Simulation summary

crystal & symmetry & case & measured & method & result \\
\hline
RbSrRhF$_{6}$ & F$\bar{4}$3m & - & - & WC & V/N 15 Å³ per atom \\
L10 FeNi & P4/mmm & under an applied pressure of 8 GPa & FeNi (alloy, Fm-3m) at ambient pressure: saturation moment per atom 1.64 μB (magnetic induction) & r²SCAN & magnetization M 1.7 μ_B/atom \\
Pb$_{2}$NbTaO$_{6}$ & P4/mmm & under an applied pressure of 12 GPa & - & MACE-MPA-0 (machine-learned potential) & V/N 13 Å³ per atom \\
C$_{4}$Br$_{4}$S$_{3}$ & P$\bar{1}$ & in the unit cell of C$_{4}$Cl$_{4}$S$_{3}$ & - & DD-RSH-CAM & computed band gap 2.4 eV \\